Simulation summary

Within r2SCAN meta-GGA, TiCu₂Al (Fm3̄m) is found to have a ΔH_f of -0.34 eV per atom. Within PBEsol+SOC, Hg3CdSe2Te2 (R3m) (remark: doubtful: it includes the strain energy of another functional's geometry) is found to have a ΔH_f of -0.24 eV per atom. TiCu₂ (P6/mmm) (at the lattice parameters of TiAg₂) was studied in rMS-RPBEl, where its N(E) within ~0.2 eV of E_F equals 0.943 states/eV per atom and its average v_F equals 3.400 10⁵ m/s. MnWB4 (Immm) was studied in r2SCAN meta-GGA, where its total magnetic moment per atom equals 0.63 μB/atom. Within r²SCAN+SOC, MgSm2Y (P4mm) is found to have a total magnetic moment per atom of 3.54 μB/atom. Within vdW-DF2, CaScZn₄ (Pmmm) ((001) plane strained biaxially by +1%) is found to have a mean atomic volume of 20.9 A^3/atom. Within DFT (PBEsol), TaIrCoAl (R3m) is found to have an elastic constant C44 of 60.49 GPa, a largest on-site spin moment of 1.285 Bohr magnetons, a Poisson's ratio ν_H in the Hill approximation of 0.369, a longitudinal acoustic velocity (polycrystalline average) of 4.926 km s⁻¹, a transverse sound velocity v_t of the polycrystalline aggregate of 2.244 km s⁻¹ and a θ_D from elastic constants of 312.1 K. RhPt₂Zn (I4̄m2) was studied in DFT (PBEsol), where its θ_D from elastic constants equals 303.1 K. Within r2SCAN meta-GGA, ZnGaSnSb₃ (Imm2) is found to have a cell parameter a of 4.430 Å, a cell length b of 4.453 Å, a cell parameter along the c axis of 18.70 Å, a crystallographic density D_x of 5.572 g/cc, an average nearest-neighbor distance of 2.681 Å and a mean bond length at the Sb site for 4-fold coordination of 2.716 Å. Within HSE06 hybrid DFT, TiAl₄ (R3̄m) is found to have a computed bandgap of 0.00 eV. Tl₂ZrF₆ (P3̄m1) ((0001) biaxial strain, ε_∥ = +3%, ε_⊥ = 0) was studied in SevenNet-l3i5 (machine-learned potential), where its elastic strain energy equals 4.181 meV atom⁻¹ and its mean biaxial stress (tension positive) equals 1.015 GPa. Hf₂S (dihafnium sulfide) (P6₃/mmc) (+2.4% axial strain along [112̄0] at fixed cross-section) was studied in DFT-LDA, where its computed bandgap equals 0.00 eV. Ba₂Sb₂O₂Te₃ (C2/m) was studied in r2SCAN meta-GGA, where its ΔH_f equals -1.54 eV per atom. Within r²SCANh, HgSe (Pnma) (-2.25% biaxial strain in the (100) plane, other dimensions held) is found to have a computed smallest valence-to-conduction band gap at the same k-point of 0.848 eV. In the lab, unstrained HgSe (F-43m) shows a band gap of 0.0 eV (zero-gap material). GaAlO₃ (R3m) (1 GPa) was studied in rev-vdW-DF2, where its computed smallest valence-to-conduction band gap at the same k-point equals 2.660 eV. Experimentally, GaAlO3 (alloy, R-3c) has a band gap of 6.45 eV (film, XPS energy-loss onset). NbW₄ (I4/mmm) was studied in SevenNet-0 (machine-learned potential), where its wavenumber of the lowest-lying optical phonon at the Brillouin zone centre (negative if imaginary) equals 57.23 cm^-1. Within N12, CaAlSi (P4/nmm) is found to have a ΔH_f of -0.36 eV per atom. Within mBEEF, Sn₃Ge₂Si (I4̄m2) is found to have a mean atomic volume of 28.2 A^3/atom. Within r2SCAN meta-GGA, Ac₂SeSBr₂ (P4̄m2) ((001) plane strained biaxially by +1%) (remark: without LO-TO splitting) is found to have a maximum zone-center phonon frequency (no LO-TO splitting) of 208 cm^-1. Within DFT (PBEsol), BaPbSe2 (R-3m) is found to have a mean atomic volume of 31.8 A^3/atom. Within MACE-MPA-0 (machine-learned potential), As₃AlN₄ (R3m) is found to have a mean atomic volume of 17.2 A^3/atom. Within r²SCAN+rVV10, MgPt₂Al (P4/mmm) is found to have a mean atomic volume of 14.8 A^3/atom. Within MS-B86bl, CrCu₃Te₄ (P4̄3m) is found to have a total magnetic moment per atom of 0.13 μB/atom. BaMg₄O₅ (C2/m) was studied in PET-OMAD-S (machine-learned potential), where its mean atomic volume equals 12.2 A^3/atom. Cs2NaCdF6 (Fm-3m) (at 4 GPa) was studied in vdW-DF-C09, where its wavenumber of the lowest-lying optical phonon at the Brillouin zone centre (negative if imaginary) equals 79.80 cm^-1. B₄P₂AsSb (Amm2) (5 GPa) was studied in DFT (PBEsol), where its mean atomic volume equals 13.1 A^3/atom. Within HSE06 hybrid DFT, CaZrCo₂ (P4/mmm) (remark: doubtful) is found to have a mean atomic volume of 19.7 A^3/atom. Within PET-OMat-S (machine-learned potential), Ni₂B (dinickel boride) (C2/m) is found to have a ΔH_f of -0.27 eV per atom. Experimentally, Ni2B (tetragonal, I4/mcm) has a formation enthalpy of -63.8 kJ/mol (298 K). Within PET-OMat-S (machine-learned potential), VWRhPt (Pmmm) is found to have a bulk modulus of 260 GPa. NiPd5Ag2 (P2/m) was studied in DFT (PBEsol), where its wavenumber of the lowest-lying optical phonon at the Brillouin zone centre (negative if imaginary) equals 62.77 cm^-1. KIn₄I₅ (I4/m) was studied in DFT (PBEsol), where its mean atomic volume equals 40.2 A^3/atom. Within r²SCAN+SOC, K₂SnHfSe₄ (P2/m) (applied [100]–[010] shear of +3.38%) is found to have an elastic strain energy of 3.176 meV atom⁻¹ and a τ of 1.066 GPa.